Simulation summary

Measurements on SiO2 (P3221) find a volume of 12.54 Å³/atom (diffraction). TPSSh predicts that SiO$_2$ (P6$_3$22) has a volume of 16.3 Å^3/atom.
r²SCAN+SOC predicts that RbMgAsBr5Cl (P1) has a volume of 34.3 Å^3/atom.
HISS predicts that Al$_3$Ru$_2$Ti (P4/mmm) has a volume of 14.0 Å^3/atom.
LDA gives MgV2S6 (C2/m) a volume of 21.4 Å^3/atom.